Computed values

DFT (PBEsol) run on Mn₂FeMoO₆ [R3] (remark: doubtful) finished: elastic constant C13 = 133.4 GPa, elastic constant C33 = 261.3 GPa, elastic constant C44 = 40.35 GPa, largest spin moment on one atom = 3.440 μB, Poisson's ratio (Hill average) = 0.400, longitudinal speed of sound in a polycrystal = 5.874 km/s; vs experiment: ordered moment 4 μB (for Mn, 10 K, powder neutron diffraction)
r2SCAN meta-GGA run on LaPdSi [P6̄m2], uniaxially strained by +1.2% along [11̄00] finished: mean transverse strain = -0.472 %
SOGGA run on BaSrCa2S8 [P2] finished: formation energy = -1.4 eV per atom
DSH run on GaAl₂N₃ [P3̄m1], 2 GPa finished: computed smallest direct gap = 6.237 eV; vs experiment: GaAl2N3 (alloy, P63mc): band gap 4.87 eV (film, optical transmittance and reflectance)
optB88-vdW run on RhCu [Pm3̄m] finished: magnetic moment = 0.5 μB per atom
HSE06 hybrid DFT run on CsNaSe [P4₂/mmc] finished: computed band gap = 1.8 eV
DFT (PBEsol) run on KNaSrSn [F4̄3m] finished: formation energy = -0.3 eV per atom
r2SCAN meta-GGA run on HfZrGa [P6₃/mmc] finished: formation energy = -0.4 eV per atom